Si8CGe7 (C2), -0.75% biaxial strain in the (001) plane
functional: GFN1-xTB (tight binding)
remark: doubtful: the gap is so narrow that the bands may be inverted
electron effective mass: 0.21 m_e

Ge3 Hf3 N8 (R3)
functional: GGA-PBEsol
electron effective mass: 1.06 m_e

Hg1 Pb1 Se1 Te1 (R3m)
functional: LDA
electron effective mass: 0.09 m_e

MgLa2GeO6 (P4/mmm)
functional: LAK
electron effective mass: 0.55 m_e

Cu2GaScO4 (P-3m1)
functional: GGA-PBEsol
electron effective mass: 0.48 m_e

YSc2InN4 (P2/m)
functional: GGA-PBEsol
electron effective mass: 0.28 m_e

O6 Pb1 Sr1 Ti2 (Pmm2)
functional: r²SCAN
remark: doubtful
electron effective mass: 0.72 m_e

Ge2 S1 Se5 Sn6 Te2 (Pm)
functional: GGA-PBEsol
electron effective mass: 0.20 m_e

Pb5S3Te2 (R-3m)
functional: GGA-PBE
electron effective mass: 0.14 m_e

Pb3 S2 Se2 Zn1 (Cm)
functional: GGA-PBEsol
electron effective mass: 0.33 m_e

high tridymite (SiO$_{2}$)
functional: GGA-PBE
electron effective mass: 0.59 m_e
measured: SiO2 (amorphous): electron mass 0.5 m_e (film, tunnelling effective mass, thermally grown thin oxide, Fowler-Nordheim tunnelling)

zinc blende CuBr, +1% biaxial strain in the (111) plane
functional: GGA-PBE
electron effective mass: 0.12 m_e
measured: unstrained CuBr (F-43m): electron mass 0.21 m_e (quoted handbook value)